{"formula": "BeZnTe2", "sg": "Pm", "case": "Pm order with 50% unlike pairs", "xc": "AM05", "remark": "doubtful: it includes the strain energy of another functional's geometry", "formation energy from the elements [eV atom⁻¹]": -0.34}
{"formula": "CaMgMn4O10", "sg": "Amm2, #38", "xc": "PBEsol+DMFT", "remark": "not the ground state", "maximum dynamically screened moment of a d shell in the paramagnetic state [μB]": 2.830, "maximum equal-time d-shell moment [μB]": 3.052}
{"formula": "Ba2Ge2AsP3", "sg": "C2, #5", "case": "-0.8% [001] uniaxial strain", "xc": "HSE06 hybrid DFT", "maximum first-shell P–neighbour separation r_max [angstrom]": 2.338, "average Poisson strain [%]": 0.310}
{"formula": "hexagonal tripotassium bismuthide", "sg": "P6_3/mmc, #194", "xc": "HSE06@PBE", "calculated VBM–CBM gap [eV]": 0.59}
{"formula": "MgGa6Al", "sg": "P4/mmm, #123", "case": "at 2.5 gigapascals", "xc": "PET-OMat-S (machine-learned potential)", "cell volume per atom [Å³/atom]": 17.7}
{"formula": "ZrFe2In", "sg": "P4/mmm, #123", "xc": "r2SCAN meta-GGA", "remark": "doubtful: it relaxed to a cell whose proportions differ from the given one's by over 8%; without LO-TO splitting", "highest Γ-point phonon frequency [1/cm]": 223}
{"formula": "Ag3CuS2", "sg": "I41/a", "case": "+1.6% biaxial strain in the (001) plane, other dimensions held", "xc": "mTASK", "remark": "doubtful: the result may have an error that comes from the set-up or the analysis", "electron effective mass m* [mₑ]": 0.41}
{"formula": "InAlPAs", "sg": "P3m1, #156", "case": "+1.5% [1-100] uniaxial strain", "xc": "HSE06 hybrid DFT", "calculated VBM–CBM gap [eV]": 1.54}
{"formula": "Li2CaAg2As2", "sg": "R-3m", "case": "+0.75% uniaxial strain along [0001]", "xc": "r2SCAN meta-GGA", "cell volume per atom [Å³/atom]": 18.9}
{"formula": "BaCaMnO4", "sg": "I4mm", "case": "+1.5% uniaxial strain along [001], other dimensions held", "xc": "r2SCAN meta-GGA", "largest local spin magnetic moment μ_spin [μB]": 2.567}
{"formula": "PrPtPdIn", "sg": "P63mc", "xc": "PBEsol+SOC", "net spin moment [μB per atom]": 0.53}
{"formula": "scheelite strontium tungsten oxide", "sg": "I4_1/a, #88", "case": "+1.5% [110] uniaxial strain", "xc": "DFT (PBEsol)", "remark": "doubtful", "hole effective mass mh* harmonically averaged over directions [mₑ]": 2.354}
{"formula": "Sc2InO", "sg": "R-3m, #166", "case": "at 1.5 gigapascals", "xc": "r2SCAN meta-GGA", "ΔV/V0 [%]": -1.360}
{"formula": "CoNiAgCu", "sg": "Pmm2, #25", "case": "-1% [001] uniaxial strain", "xc": "DFT (PBEsol)", "density of states within about 0.2 eV of the Fermi energy [states/eV per atom]": 1.143, "Fermi velocity averaged over the Fermi surface [10⁵ m/s]": 2.414, "spin polarization near the Fermi level [%]": -65.01, "largest local spin magnetic moment μ_spin [μB]": 1.667, "magnetocrystalline anisotropy per atom (positive favours an easy axis over an easy plane) [meV atom⁻¹]": 0.067, "magnetocrystalline anisotropy energy density (positive for an easy axis) [MJ/m³]": 0.882}
{"formula": "PbGe14Si", "sg": "P3m1", "case": "at 3 GPa", "xc": "MACE-MPA-0 (machine-learned potential)", "cell volume per atom [Å³/atom]": 23.3}
{"formula": "AgCuIn2", "sg": "P-6m2, #187", "xc": "DFT (PBEsol)", "remark": "doubtful", "Fermi velocity averaged over the Fermi surface [10⁵ m/s]": 9.781}
{"formula": "SrAg5", "sg": "F-43m, #216", "xc": "DFT (PBEsol)", "incompressibility [GPa]": 78}
{"formula": "ordered HfSe2.5S0.5", "sg": "Pm, #6", "xc": "r2SCAN+D3(BJ)", "hole effective mass mh* harmonically averaged over directions [mₑ]": 0.535}
{"formula": "Nb3Mn5Co3Zn", "sg": "P3m1", "xc": "optB86b-vdW", "remark": "doubtful: it includes the strain energy of another functional's geometry", "formation energy from the elements [eV atom⁻¹]": -0.13}
{"formula": "CoTe5", "sg": "Cmmm, #65", "xc": "PET-OMat-S (machine-learned potential)", "formation energy from the elements [eV atom⁻¹]": 0.02}
{"formula": "BaPbSeTe", "sg": "R3m, #160", "xc": "vdW-DF-cx", "calculated VBM–CBM gap [eV]": 1.60}
{"formula": "Nb3S2Te4", "sg": "P3m1", "xc": "HSE06 hybrid DFT", "calculated VBM–CBM gap [eV]": 0.00}
{"formula": "C4Cl4S3", "sg": "P-1", "case": "at 1 GPa", "xc": "DFT-LDA", "cell volume per atom [Å³/atom]": 17.6, "experimental value": "C4Cl4S3 (P-1) at ambient pressure: volume = 21.18 Å³/atom (180 K, diffraction)"}
{"formula": "Pd3InSn2", "sg": "P-6m2, #187", "case": "at 4 gigapascals", "xc": "r2SCAN meta-GGA", "cell volume per atom [Å³/atom]": 19.8}
{"formula": "GaBN2", "sg": "P-6m2", "case": "at 3 GPa", "xc": "r2SCAN+D4", "electron effective mass m* [mₑ]": 0.47}
{"formula": "PbZrSi2O7", "sg": "C2, #5", "xc": "DFT (PBEsol)", "cell volume per atom [Å³/atom]": 13.0}
{"formula": "LuSbO3", "sg": "R3m, #160", "xc": "PBEsol+D3(BJ)", "hole effective mass mh* harmonically averaged over directions [mₑ]": 2.117, "G_VRH [GPa]": 29.79, "Young's modulus E in the Hill approximation [GPa]": 79.59, "highest zone-center phonon frequency of the computed cell [1/cm]": 718.8, "Poisson's ratio (Hill)": 0.336, "longitudinal wave speed cL in a polycrystal [km/s]": 4.109}
{"formula": "MnAgCuAl", "sg": "F-43m, #216", "case": "(001) plane strained biaxially by +2%", "xc": "HSE06 hybrid DFT", "calculated VBM–CBM gap [eV]": 0.00}
{"formula": "selenious anhydride (SeO2)", "sg": "Pmc2_1, #26", "case": "(100) plane strained biaxially by -1.5%", "xc": "r2SCAN+D4", "threshold energy for strong absorption (10 per micrometer) [eV]": 4.593, "spectral reflectance at 589 nm [%]": 12.62, "index of refraction at 589 nm": 2.102, "extinction coefficient κ (λ = 589 nm)": 0.000, "index of refraction at 193 nm": 2.221, "extinction coefficient κ (λ = 193 nm)": 1.240, "experimental value": "unstrained SeO2 (P42/mbc): refractive index = 1.76 (at 589 nm)"}
{"formula": "Pd6MnNiS8", "sg": "P2/m, #10", "case": "-0.5% [100] uniaxial strain", "xc": "r2SCAN meta-GGA", "net spin moment [μB per atom]": 0.25}
{"formula": "MoCu3", "sg": "Pmmn", "xc": "DFT-LDA", "density of states within about 0.2 eV of the Fermi energy [states/eV per atom]": 0.861}
{"formula": "Ti2SiGe3", "sg": "C2", "xc": "OFR2", "remark": "doubtful: it includes the strain energy of another functional's geometry", "formation energy from the elements [eV atom⁻¹]": -0.42}